Simulation summary

Compound & Symmetry & Case & Method & Remark & Result & experimental value \\
\hline
I3F & Cmc2_1 & - & DFT-LDA & doubtful: it includes the strain energy of another functional's geometry & heat of formation -0.8 eV per atom & - \\
ZrAl3-type InPd3 & - & -1.5% equibiaxial strain in (110) & r2SCAN meta-GGA & - & perpendicular strain ε_⊥ along the (110) normal 1.861 % & - \\
CoNiSi2 & P21 & +5.4% shear strain between [010] and [001] & rSCAN & - & density of states within about 0.2 eV of the Fermi energy 0.390 states/eV per atom & - \\
Ga4Ca2SrO9 & R32 & - & r2SCAN meta-GGA & - & cell volume per atom 12 Å^3/atom & - \\
TiIrGa & P63/mmc & - & MS-B86bl & - & density of states within about 0.2 eV of the Fermi energy 0.599 states/eV per atom & - \\
strontium aluminum niobate & Fm-3m & +2.25% (111) biaxial strain, out-of-plane dimension fixed & BEEF-vdW & doubtful: the result may have an error that comes from the set-up or the analysis & hole effective mass (harmonic mean over directions) 1.313 m₀ & - \\
InPt2Cr & P4/mmm & - & r2SCAN meta-GGA & - & Θ_D (elastic) 294.6 K & - \\
Be2Pb3S5 & R3m & - & r2SCAN+rVV10 & - & heat of formation -0.7 eV per atom & - \\
Al2Mg3SiO8 & Cm & -0.5% equibiaxial strain in (010) & r2SCAN meta-GGA & - & cell volume per atom 10 Å^3/atom & - \\
NbW3SSe7 & P3m1 & at 4.5 GPa & rev-vdW-DF2 & - & cell volume per atom 19 Å^3/atom & - \\
Pb4CdSeTe4 & Imm2 & - & SG4 & - & polycrystalline transverse sound velocity 1.696 km/s; Θ_D (elastic) 177.6 K & - \\
AlCo2Mo & Fm-3m & two-up, two-down spin sequence & DFT-LDA & - & computed VBM–CBM gap 0.0 eV & - \\
NiFe2W & P4/mmm & - & HSE06 hybrid DFT & doubtful: it includes the strain energy of another functional's geometry & heat of formation 0.5 eV per atom & - \\
Ag9InSn2 & P-6m2 & +1.5% biaxial strain in the (0001) plane & DFT (PBEsol) & - & cell volume per atom 19 Å^3/atom & - \\
CoFeB2 & Amm2 & - & SevenNet-0 (machine-learned potential) & - & cell volume per atom 8 Å^3/atom & - \\
Mn5S6 & P-31c & - & HSE06 hybrid DFT & not the ground state & computed VBM–CBM gap 0.0 eV & - \\
GdCu2O4 & I41/a & - & MACE-MPA-0 (machine-learned potential) & - & cell volume per atom 11 Å^3/atom & - \\
scandium fluoride & Pm-3m & under uniaxial strain of -1% in the [110] direction & DFT-LDA & - & cell volume per atom 16 Å^3/atom & unstrained ScF3 (Pm-3m): volume = 16.15 Å³/atom (300 K, diffraction) \\
Sr2CN2Cl2 & P-3m1 & - & PET-MAD-S 1.6 (machine-learned potential) & - & heat of formation -1.8 eV per atom & - \\
GaCuNi3Ca2Si & P3m1 & - & MACE-MPA-0 (machine-learned potential) & without LO-TO splitting & highest-frequency Γ mode without LO–TO splitting 320 cm^-1 & - \\
Cu2Ir9Fe & P4/mmm & - & DFT (PBEsol) & - & crystallographic density D_x 19.55 g/cc; average nearest-neighbor distance 2.663 Å; cell parameter a 3.782 Å; c 11.36 Å; average of the 12 shortest interatomic distances from the Ir site 2.675 Å & - \\
C10H8ClN3 & P-1 & - & HSE06+D3(BJ) & - & softest optical mode frequency at q = 0 (negative if unstable) 29.51 cm^-1 & - \\
L12 Ni3Pt & Pm-3m & +2% equibiaxial strain in (111) & DFT (PBEsol) & - & cell parameter a 3.632 Å; crystallographic density D_x 12.88 g/cc; average nearest-neighbor distance 2.540 Å; smallest first-neighbour distance of platinum 2.540 Å; distance from platinum to the furthest atom in its first coordination sphere 2.596 Å; perpendicular strain ε_⊥ along the (111) normal -1.321 % & unstrained Ni3Pt (L1_2, Pm-3m): a = 3.65 Å \\
C14H24N2NiO15P4 & C2/c & under 2 GPa & PBEsol+DMFT & - & computed VBM–CBM gap 3.0 eV & - \\